Simulation summary

At the r²SCAN+rVV10 level, YMn2Ge2 in I4/mmm shows a maximum magnetic moment on an individual atom of 3.48 μ_B, a magnetization of 0.00 T, an unsigned degree of spin polarisation at EF of 0.0 % and a lowest energy among non-FM spin configurations, referenced to FM of -51 meV per magnetic atom. In the lab, it shows an ordered moment of 2.23 μB (for Mn, 2 K, neutron powder diffraction).
At the r²SCAN+rVV10 level, CaVP2Se6 in P-1 shows a theoretical minimum direct band gap of 1.47 eV.
At the DFT-r2SCAN level, SrSnF6 in R-3 shows a formation energy per atom of -3.32 eV per atom.
At the DFT-r2SCAN level, cubic rubidium lead fluoride shows a volumetric mass density of 5.26 g/cc, an energy relative to the most stable decomposition products of 61 meV/atom and an E_coh of 3.88 eV per atom.
At the DFT-r2SCAN level, rhombohedral CaEuAs in R3m, no. 160 shows a formation energy per atom of -1.04 eV per atom.
According to DFT-PBE, rhombohedral Zr3FeOs5 in R-3m, no. 166 has a formation energy per atom of -0.37 eV per atom.
According to r²SCAN+U, orthorhombic Ba2Fe2O5 (dibarium ferrite) in Pbam, no. 55 has a mean atomic volume of 14.4 A^3/atom.
According to r²SCAN+U, monoclinic FeNbO4 (iron(III) niobate) in P2/c, no. 13 has a bulk modulus of 182 GPa.
According to DFT (LDA), triclinic Cd(OH)Cl·4H2O in P1, no. 1 (compare: mixture) has a volume in the local-density approximation of 9.09 A^3/atom and a LDA-calculated formation enthalpy ΔHf at 0 K of -1.262 eV per atom.
At the DFT-r2SCAN level, tetragonal KCaBi in P4/nmm, no. 129 shows a net magnetization of 0.00 μB per atom.
At the r²SCAN linear response, Monte Carlo level, tetragonal CaFe2Se4 in P4/nbm, no. 125 shows an antiferromagnetic ordering temperature T_N from linear-response exchange parameters of 656 K.
At the DFT-r2SCAN level, rhombohedral MnPd3O8 in R-3m, no. 166 shows a maximum magnetic moment on an individual atom of 2.52 μ_B, a magnetization of 0.00 T and a lowest energy among non-FM spin configurations, referenced to FM of -17 meV per magnetic atom.
At the DFT-r2SCAN level, CsCu3OTe in P3m1 shows a theoretical band gap of 0.90 eV.
At the DFT-r2SCAN level, cubic Lu3Cu3Sb4 in I-43d, no. 220 shows a formation energy per atom of -0.71 eV per atom.
At the r²SCAN+rVV10 level, trigonal NaSnC8 in P-3m1, no. 164 shows a volumetric mass density of 2.85 g/cc, an E_coh of 6.64 eV per atom and a density of states at the Fermi energy of 0.168 per eV per atom.
According to DFT-PBE, CoBeB in Pnma has a formation energy per atom of -0.18 eV per atom.
At the r²SCAN+rVV10 level, cubic K2NaSb in F-43m, no. 216 shows a formation energy per atom of -0.56 eV per atom.
At the DFT-r2SCAN level, trigonal MnFe3Co2 in P-3m1, no. 164 shows a maximum magnetic moment on an individual atom of 3.29 μ_B, a magnetization of 2.47 T, an unsigned degree of spin polarisation at EF of 62 % and a lowest energy among non-FM spin configurations, referenced to FM of 136 meV per magnetic atom.
According to DFT-r2SCAN, Eu2AsH2 in P-3m1 (remark: the magnetic order is undecided) has a maximum magnetic moment on an individual atom of 6.45 μ_B, a magnetization of 1.49 T, an unsigned degree of spin polarisation at EF of 100 % and a lowest energy among non-FM spin configurations, referenced to FM of 4 meV per magnetic atom.
According to r²SCAN+D4, rhombohedral (As4O6)(P4O9) in R3, no. 146 has a volumetric mass density of 3.24 g/cc and an energy relative to the most stable decomposition products of 186 meV/atom.
At the r²SCAN+rVV10 level, hexagonal TlS (thallium monosulfide) in P-62m, no. 189 shows a mean atomic volume of 28.8 A^3/atom. In experiments on TlS (I4/mcm), the volume is 25.76 Å³/atom (diffraction).
At the DD-r²SCANH with spin-orbit coupling level, monoclinic TlAl2TeBr5 in Pm, no. 6 shows a theoretical band gap of 4.74 eV.
According to r²SCAN+U, monoclinic Rb2Fe2O5 in C2/m, no. 12 has a net magnetization of 0.00 μB per atom.
At the DFT-r2SCAN level, cubic TaFeCo2 in Fm-3m, no. 225 shows a volumetric mass density of 11.35 g/cc, an energy relative to the most stable decomposition products of 58 meV/atom, an E_coh of 5.67 eV per atom and a density of states at the Fermi energy of 0.46 per eV per atom.
According to DFT-HSE06, rhombohedral BeGaAlO4 in R3m, no. 160 has a theoretical minimum direct band gap of 5.81 eV.
According to DFT-PBE, Na4EuSi2Te6 in C2/m has a volumetric mass density of 4.26 g/cc, an energy relative to the most stable decomposition products of 19 meV/atom and an E_coh of 3.06 eV per atom. In the lab, Na4EuSi2Te6 (phase not stated) shows a density of 4.355 g/cm³ (X-ray density).
At the DFT-PBE level, trigonal CrNbVO6 in P312, no. 149 shows a formation energy per atom of -2.26 eV per atom.
According to DFT-r2SCAN, tetragonal LaCoAs2 in P4/nmm, no. 129 (non-spin-polarized) has a mean atomic volume of 19.9 A^3/atom.
At the r²SCAN+rVV10 level, tetragonal RbTiF4 in P4/mmm, no. 123 shows a mean atomic volume of 16.7 A^3/atom.
According to vdW-DF3-opt2, PdSeS in P-1 has a formation energy per atom of -0.28 eV per atom.
At the r²SCAN+U level, orthorhombic Rb3Mn2Pd2F12 in Pmm2, no. 25 shows a mean atomic volume of 15.5 A^3/atom.
According to DFT-HSE06, triclinic LiCuPd2Cl6 in P-1, no. 2 has a theoretical minimum direct band gap of 1.87 eV.